{"compound": "Ti3TaC2", "space_group": "P-3m1, #164", "method": "DFT-r2SCAN", "volume per atom [Å³/atom]": 13.3}
{"compound": "silicon diselenide (SiSe2)", "space_group": "I-42d, #122", "method": "DFT (LDA)", "volume per atom [Å³/atom]": 24.3, "measured": "SiSe2 (Ibam): volume 28.28 Å³/atom (diffraction)"}
{"compound": "CaSr3BaO5", "space_group": "Cm, #8", "method": "DFT-r2SCAN", "volume per atom [Å³/atom]": 17.3}
{"compound": "FeAsSiO", "space_group": "P4mm, #99", "method": "DFT-r2SCAN", "remark": "not the ground state", "volume per atom [Å³/atom]": 17.3}
{"compound": "chalcopyrite magnesium silicon phosphide", "method": "PET-MAD-S 1.6+D3(BJ) (machine-learned potential)", "volume per atom [Å³/atom]": 20.6, "measured": "volume 20.65 Å³/atom (diffraction)"}
{"compound": "TaCsF3", "space_group": "Pm-3m, #221", "method": "SevenNet-l3i5 (machine-learned potential)", "volume per atom [Å³/atom]": 16.7}
{"compound": "Ag2CdI4", "space_group": "I-42m", "method": "DFT-r2SCAN", "volume per atom [Å³/atom]": 38.5}
{"compound": "Zn2AgPt", "space_group": "Fm-3m, #225", "method": "AM05", "volume per atom [Å³/atom]": 14.4}